Compound; Symmetry; System; Theory; Result; experimental value
GaPO4; Imma; -; GGA-PBE; enthalpy of formation -1.92 eV/atom; GaPO4 (trigonal, P3121): formation enthalpy = -1413 kJ/mol
MAB phase Mo2AlB2; Cmmm; -; r2SCAN meta-GGA; calculated band gap Eg 0.00 eV; -
FeICl2; C2; -; GGA-PBE; enthalpy of formation -0.60 eV/atom; -
NaCuSe; P4/nmm; -; r2SCAN meta-GGA; total magnetic moment per atom 0.00 μ_B/atom; -
TaO(BO3); Pmn21; -; r2SCAN meta-GGA; volume per atom 10.2 Å³ per atom; TaO(BO3) (I41/amd): volume = 8.82 Å³/atom (diffraction)
LiVO2; P-6m2; non-spin-polarized; r2SCAN meta-GGA; enthalpy of formation -2.54 eV/atom; -
TlInZr2Te4; P-3m1; -; r2SCAN meta-GGA; total magnetic moment per atom 0.00 μ_B/atom; -
RbNaV2O6; C2/c; -; HSE06 hybrid DFT; calculated band gap Eg 4.85 eV; -
Na2FeP; P4/nmm; -; r2SCAN meta-GGA; "shear modulus 18 GPa; elastic modulus 43 GPa"; -
Bi2BrCl5; P21/m; -; GGA-PBE; volume per atom 42.0 Å³ per atom; -
Ce2Ru2In; P4/mbm; no spin; r2SCAN meta-GGA; "crystal density 9.43 g/cm³; cohesive energy (E_coh) 5.01 eV/atom; density of states at the Fermi level 0.82 per eV per atom"; -
MnVO2; R-3m; -; r²SCAN+U; "crystal density 5.45 g/cm³; formation energy ΔEcp relative to the most competing phases 66 meV atom⁻¹"; -